Computed values

We ran r2SCAN+rVV10 on Ba4Cu (Cmce) and found that its cell volume per atom is 54 Å^3/atom.
When Fe₂Zn₅ (#127) is calculated with r²SCAN, the cell volume per atom is 14 Å^3/atom.
When CaMg₇Cd₈Te₈Se₈ (#1) is calculated with HSEsol, the cell volume per atom is 30 Å^3/atom.
We ran HSE06+D3 on Bi₂S₃ (#62) and found that its cell volume per atom is 24 Å^3/atom. As measured, Bi2S3 (Pnma) has a volume of 25.11 Å³/atom (diffraction).
When Ca7Sn4VSe16 (C2/m) is calculated with HSEsol, the cell volume per atom is 27 Å^3/atom.
We ran r²SCAN on Sc₃Cu₄Si₄ (#71) and found that its cell volume per atom is 15 Å^3/atom.
When Cs₂₄Cr₇MoO₂₈ (#1) is calculated with HSE, the cell volume per atom is 24 Å^3/atom.
We ran r2SCAN+rVV10 on Li₂ZrN₂ (#164) and found that its cell volume per atom is 10 Å^3/atom.
We ran r²SCAN on ScPt₂Si (#63) and found that its cell volume per atom is 16 Å^3/atom.
We ran r2SCAN+rVV10 on BaErAgSe3 (Cmcm) and found that its cell volume per atom is 26 Å^3/atom.
When Pb₇ZnTi₈O₂₄ (#221) is calculated with HSE, the cell volume per atom is 12 Å^3/atom.
We ran r²SCAN on Co₂P (#174) and found that its cell volume per atom is 11 Å^3/atom. When Co2P (Pnma) is measured, the volume is 10.92 Å³/atom (diffraction).
We ran r²SCAN on AgBiTe₂ (#166) and found that its cell volume per atom is 30 Å^3/atom. In experiments on AgBiTe2 (P-3m1), the volume is 29.89 Å³/atom (diffraction).
We ran r2SCAN+rVV10 on In₅Te (#8) and found that its cell volume per atom is 28 Å^3/atom.
We ran GGA-PBEsol on AgCd₂AlS₄ (#121) and found that its cell volume per atom is 23 Å^3/atom.
We ran r²SCAN on Ni₅Cu₇ (#65) and found that its cell volume per atom is 11 Å^3/atom.
When Y2Co3Al (R-3m) (no spin) is calculated with r²SCAN, the cell volume per atom is 16 Å^3/atom.
We ran r2SCAN+rVV10 on Nb3Te4Se2 (C2/m) and found that its cell volume per atom is 25 Å^3/atom.
When pavonite (AgBi₃S₅) is calculated with r2SCAN+rVV10, the cell volume per atom is 24 Å^3/atom. Experimentally, it has a volume of 24.56 Å³/atom (293 K, diffraction).
We ran r2SCAN+rVV10 on Sr4MoO6 (R-3c) and found that its cell volume per atom is 15 Å^3/atom.
We ran r²SCAN on TbNi₂Si₂ (#139) and found that its cell volume per atom is 15 Å^3/atom. Experimentally, TbNi2Si2 (I4/mmm) has a volume of 14.90 Å³/atom (diffraction).
When CaMgZnN₂ (#156) is calculated with HSE, the cell volume per atom is 13 Å^3/atom.
When V₆₄Si₃₁C₃₂Sb (#187) is calculated with GGA-PBEsol, the cell volume per atom is 11 Å^3/atom.
We ran r²SCAN on Ti3Mn (Immm) and found that its cell volume per atom is 15 Å^3/atom.